Calculated properties

chalcopyrite InCuSe₂ (No. 122), ε_[001] = -1%, uniaxial by PET-OMAD-S (machine-learned potential) → average volume per atom 24 A^3/atom [experiment: unstrained InCuSe2 (I-42d): volume 24.29 Å³/atom (diffraction)]
thallium gallium selenide (TlGaSe₂) (No. 23) by MACE-MPA-0 (machine-learned potential) → average volume per atom 28 A^3/atom [experiment: TlGaSe2 (I4/mcm): volume 26.01 Å³/atom (diffraction)]
SnSi2CGe2 (Cm) by GGA-PBE → average volume per atom 19 A^3/atom
Cd₆S₃Se₂Te (No. 8), ε_[100] = -1%, uniaxial by PET-OMat-S (machine-learned potential) → average volume per atom 29 A^3/atom